DFT results

1. CaIrIn4 (Pmma), (101) surface: r2SCAN meta-GGA vacuum work function 3.81 eV
2. chalcopyrite copper aluminum selenide (I-42d, tetragonal), temperature: 300: r2SCAN meta-GGA r2SCAN Boltzmann-transport lattice thermal conductivity κl along the best-conducting direction at 300 K 6.13 W m-1 K-1, average lattice thermal conductivity κL at 300 K without isotope scattering (Boltzmann transport equation, r2SCAN) 5.79 W m-1 K-1, relative weight of four-phonon processes in the scattering of heat-conducting phonons at 300 K (r2SCAN Boltzmann transport) 14.3 %, r2SCAN BTE mean free path Λ50 at 50% thermal conductivity accumulation at 300 K 151.7 nm, r2SCAN phonon thermal conductivity in the a direction at 300 K from Boltzmann transport theory 5.55 W m-1 K-1, lattice contribution to the thermal conductivity along b at 300 K (Boltzmann transport, r2SCAN meta-GGA) 5.55 W m-1 K-1
3. YHfSn (I4/mmm, tetragonal): r2SCAN meta-GGA elastic shear modulus 45 GPa, modulus of elasticity in tension 114 GPa
4. dimagnesium silicate (Mg2SiO4) (Cmc2_1, orthorhombic): Meep, on r2SCAN with the gap of HSE06 193 nm extinction ratio as a wire-grid polarizer 0.0 dB, pass-axis transmittance of the wire grid at 193 nm 96 %
5. CdZnGe2P4 (I-4): Boltzmann equation in r2SCAN off-diagonal share of the lattice thermal conductivity at 300 K from r2SCAN Boltzmann transport 0.42 %, κL anisotropy (max/min) at 300 K from the r²SCAN phonon BTE 1.00, smallest principal value of the lattice thermal conductivity tensor at 300 K from the Boltzmann transport equation with r²SCAN 19.37 W m-1 K-1, mean relative phonon linewidth at 300 K (BTE, r2SCAN) 0.66 %, BTE-calculated mean phonon thermal conductivity κph at 300 K using the r²SCAN functional 19.42 W m-1 K-1
6. TaCo3Ga2 (P-3m1): r2SCAN+rVV10 a-axis plasma frequency 2.02 eV, b-axis plasma frequency 2.02 eV, Drude plasma frequency for E ∥ c 2.32 eV, largest principal plasma frequency 2.32 eV
7. pašavaite (Pd3Pb2Te2): r2SCAN meta-GGA V/N 24.5 A^3/atom; vs measured: volume 23.04 Å³/atom (diffraction)
8. V3BO6 (Pnma, orthorhombic), (001) facet: r2SCAN meta-GGA surface energy 1.69 J/m2